Calculated properties

* Zr2Sn (space group No. 194): DFT-r2SCAN electron-phonon resistivity at 300 K 52.0 μΩ·cm
* MgTi4C2S (space group No. 187): DFT-PBEsol electron-phonon resistivity at 300 K 21.0 μΩ·cm
* Zr3CS2 (space group No. 166): DFT-PBEsol electron-phonon resistivity at 300 K 16.3 μΩ·cm
* SrMg3Zn (space group P4/nmm): DFT-r2SCAN electron-phonon resistivity at 300 K 10.0 μΩ·cm
* TaNbRe2 (space group Fm-3m): DFT-r2SCAN electron-phonon resistivity at 300 K 4.6 μΩ·cm
* NaPtH3 (space group No. 221): DFT-PBEsol electron-phonon resistivity at 300 K 1.4 μΩ·cm
* ThSb2 (space group P4/nmm): DFT-PBEsol electron-phonon resistivity at 300 K 18.6 μΩ·cm
* CsCaAuHg3 (space group No. 156): DFT-r2SCAN electron-phonon resistivity at 300 K 49.9 μΩ·cm
* ZrRuBi (space group No. 216): DFT-PBEsol electron-phonon resistivity at 300 K 55.2 μΩ·cm
* RhTe2 (space group No. 12): DFT-PBEsol electron-phonon resistivity at 300 K 26.2 μΩ·cm
* K2Cd2GeAs (space group P4mm): DFT-r2SCAN electron-phonon resistivity at 300 K 27.6 μΩ·cm
* LaCo2B2 (space group I4/mmm): DFT-r2SCAN electron-phonon resistivity at 300 K 23.4 μΩ·cm; vs observed: resistivity = 70 μΩ cm (polycrystal, 300 K, DC four-probe)
* Li2NiGa (space group F-43m): DFT-r2SCAN electron-phonon resistivity at 300 K 8.3 μΩ·cm
* Sc2InTi2N3 (space group P3m1): DFT-PBEsol electron-phonon resistivity at 300 K 61.6 μΩ·cm
* Os2TiAl (space group No. 225): DFT-r2SCAN electron-phonon resistivity at 300 K 16.6 μΩ·cm
* AuCu3-type YPt3: DFT-PBEsol electron-phonon resistivity at 300 K 14.1 μΩ·cm
* Re3Os4N (space group P-6m2): DFT-r2SCAN electron-phonon resistivity at 300 K 18.4 μΩ·cm
* Ti2TlC MAX phase: DFT-PBEsol electron-phonon resistivity at 300 K 11.3 μΩ·cm
* Zr2Pt (space group I4/mmm): DFT-PBEsol electron-phonon resistivity at 300 K 16.4 μΩ·cm
* ZrBe5 (space group P6/mmm): DFT-r2SCAN electron-phonon resistivity at 300 K 31.2 μΩ·cm
* CaAg (space group No. 63): DFT-r2SCAN electron-phonon resistivity at 300 K 10.9 μΩ·cm
* LiPd2H (space group No. 139): DFT-PBEsol electron-phonon resistivity at 300 K 4.3 μΩ·cm
* Ti4HgInC2 (space group No. 187): DFT-PBEsol electron-phonon resistivity at 300 K 15.1 μΩ·cm
* La5NS4 (space group No. 166): DFT-r2SCAN electron-phonon resistivity at 300 K 28.3 μΩ·cm
* Co2NiBe5 (space group P4/mmm): DFT-PBEsol electron-phonon resistivity at 300 K 10.6 μΩ·cm
* MgRh4Al3 (space group No. 123): DFT-r2SCAN electron-phonon resistivity at 300 K 2.7 μΩ·cm
* LaPtP (space group No. 194): DFT-r2SCAN electron-phonon resistivity at 300 K 41.7 μΩ·cm
* Ta2Os (space group No. 139): DFT-PBEsol electron-phonon resistivity at 300 K 22.9 μΩ·cm
* Ti2SiC (space group No. 194): DFT-PBEsol electron-phonon resistivity at 300 K 14.1 μΩ·cm
* K2PtC6Sb2 (space group No. 164): DFT-PBEsol electron-phonon resistivity at 300 K 23.3 μΩ·cm
* CaZr2N3 (space group No. 71): DFT-PBEsol electron-phonon resistivity at 300 K 22.7 μΩ·cm
* TiWRe2 (space group No. 225): DFT-r2SCAN electron-phonon resistivity at 300 K 10.3 μΩ·cm